Calculated properties

Task: estimate the DFT-PBE result for Ni3Sn4 in C2/m.
Answer: average volume per atom 18 Å3/atom
In experiments on Ni3Sn4 (C2/m), the volume is 17.86 Å³/atom (diffraction).

Q: What does DFT-PBE give for the (010) facet of orthorhombic PtPdSi2 in #31 (11.1 Å thin film)?
A: The electronic density of states near the Fermi level (within about 0.2 eV) is 0.326 states/eV per atom.